{"formula": "SrCaFe2O5", "sg": "Cc", "xc": "r²SCAN+U", "calculated direct band gap [eV]": 2.33}
{"formula": "Cu2As2O7", "sg": "C2/m", "xc": "r2SCAN", "calculated direct band gap [eV]": 1.54}
{"formula": "CoMnN3P", "sg": "Cc", "xc": "HSE06", "calculated direct band gap [eV]": 2.65}
{"formula": "BiCl6Cs2Na", "sg": "Fm-3m", "xc": "HSEsol", "calculated direct band gap [eV]": 4.79, "calculated band gap including spin-orbit coupling [eV]": 3.69, "ρ_calc [g cm⁻³]": 3.73, "energy relative to competing phases [meV/atom]": -5, "experiment": "optical gap 3.42 eV (UV-vis absorption)"}
{"formula": "BMg3N3", "sg": "P-6m2", "xc": "HSE06", "calculated direct band gap [eV]": 2.63, "ρ_calc [g cm⁻³]": 2.41, "energy relative to competing phases [meV/atom]": 40, "experiment": "BMg3N3 (tetragonal, high-pressure phase): density 2.75 g/cm³"}
{"formula": "zavaritskite (BiFO)", "xc": "HSE06", "calculated direct band gap [eV]": 4.52, "ρ_calc [g cm⁻³]": 9.29, "energy relative to competing phases [meV/atom]": 7, "experiment": "band gap 3.4 eV, density 9.1 g/cm³ (E0_1 type)"}
{"formula": "HfMo2O12Te2", "sg": "P-421c", "xc": "HSE06", "calculated direct band gap [eV]": 4.21, "calculated band gap including spin-orbit coupling [eV]": 4.11}
{"formula": "keatite (O2Si)", "xc": "r2SCAN", "calculated direct band gap [eV]": 6.40, "experiment": "O2Si (P42/mnm): optical gap 8.75 eV (single crystal, 290 K, optical absorption threshold)"}